| crystal | space group | system | functional | remark | result | observed |
|---|---|---|---|---|---|---|
| ordered InSe0.75S0.25 | - | ultrathin sheet | r2SCAN | - | CBM effective mass 0.21 m_0 | - |
| tetragonal ZnCdPbO3 | P4mm | in the unit cell of ZnCdSnO3 | LDA | - | density of states within about 0.4 eV of the Fermi energy 0.086 states/eV per atom | - |
| orthorhombic SrNbO3 | Imma | - | CHGNet 0.3.0 (machine-learned potential) | - | V/N 13.5 A^3/atom | SrNbO3 (Pnma): volume = 13.07 Å³/atom (diffraction) |
| LiBr | - | ultrathin sheet, biaxial in-plane strain ε = +1.6% | PBEsol | - | EA 2.03 eV | - |
| cubic Cs4SnS4 | P-43m | (001) in-plane biaxial strain of +3.6% | PBEsol | - | computed direct band gap 2.198 eV | - |
| Ni2GeSi | P21/m | +1.6% biaxial strain in the (100) plane | RPBE | - | V/N 13.5 A^3/atom | - |
| ZnSc2O4 | Fd-3m | - | PBEsol | - | mass density 4.407 g cm⁻³; avg. NN distance r_NN 2.043 Å; a-axis lattice constant 8.711 Å; mean bond length between the Sc site and its 6 nearest neighbours 2.104 Å | - |
| Ga2CCl2 | P-3m1 | - | r2SCAN+rVV10 | - | bulk modulus K 55 GPa | - |
| SnSeTe | P3m1 | - | rev-vdW-DF2 | - | V/N 27.9 A^3/atom | - |
| rhombohedral ordered In0.5Al0.5As0.5Sb0.5 | R3m | (0001) in-plane biaxial strain of -2.4% | PBE | without LO-TO splitting | highest-frequency Γ mode without LO–TO splitting 338 1/cm | - |
| tetragonal ordered Ga0.25Al0.75N | P-4m2 | (110) in-plane biaxial strain of -3.6% | CHGNet 0.3.0 (machine-learned potential) | - | min. optical phonon freq. at Γ (imag. as negative) 152.0 1/cm | - |
| tetragonal ordered Ba0.5Ca0.5TiO3 | P4/mmm | +4.5% biaxial (110) strain at constant perpendicular cell length | r2SCAN | - | strain-induced change in total energy 59.12 meV/atom; mean biaxial stress (tension positive) 16.04 GPa | - |
| Ca2BiTaO6 | I4/m | at 2.5 GPa | HSE06@PBE | - | computed bandgap energy 3.70 eV | - |
| rhombohedral ordered Sc0.5In0.5N | R-3m | - | r2SCAN | - | CBM effective mass 0.73 m_0 | - |
| 2H-BaMnO3 | P63/mmc | - | MACE-MPA-0 (machine-learned potential) | not the ground state | V/N 14.4 A^3/atom | volume = 13.54 Å³/atom (diffraction) |
| orthorhombic Sr2PbO4 | Pbam | - | PBE | - | computed bandgap energy 1.39 eV | optical gap = 1.75 eV (roughly, at room temperature, by diffuse reflectance, on a powder) |